{"formula": "Te2P2S", "sg": "R-3m", "xc": "BEEF-vdW", "volume [Å^3/atom]": 24}
{"formula": "B2NAs", "sg": "P-4m2", "case": "pressure: 2.5 GPa", "xc": "GFN1-xTB (tight binding)", "volume [Å^3/atom]": 9}
{"formula": "SnAu2Cu3", "sg": "C2/m", "case": "ε_biax = -1% in the (010) plane", "xc": "DFT-r2SCAN", "volume [Å^3/atom]": 16}
{"formula": "Be2Li3NaTe4", "sg": "Cm", "xc": "HISS", "volume [Å^3/atom]": 23}
{"formula": "SnGe9", "sg": "Imm2", "xc": "HSE12", "volume [Å^3/atom]": 24}
{"formula": "TiNb2Mn", "sg": "Immm", "xc": "TM", "volume [Å^3/atom]": 16}
{"formula": "ZnAg2SiS2Se2", "sg": "Fmm2", "xc": "DFT-r2SCAN", "volume [Å^3/atom]": 22}
{"formula": "NiTa", "sg": "P4/nmm", "xc": "PET-MAD-S 1.6 (machine-learned potential)", "volume [Å^3/atom]": 14}
{"formula": "VF5", "sg": "Cc", "case": "at 1 GPa", "lab value": "VF5 (Pnma) at ambient pressure: volume = 14.16 Å³/atom (diffraction)", "xc": "rVV10", "remark": "doubtful: two programs disagree under rVV10", "volume [Å^3/atom]": 13}
{"formula": "CaSrF4", "sg": "R-3m", "xc": "DFT-r2SCAN", "volume [Å^3/atom]": 15}
{"formula": "In3BN3P", "sg": "P3m1", "case": "ε_biax = -2% in the (11-20) plane", "xc": "r²SCAN+SOC", "volume [Å^3/atom]": 14}
{"formula": "Cr3Nb", "sg": "Immm", "xc": "HSE12s", "volume [Å^3/atom]": 13}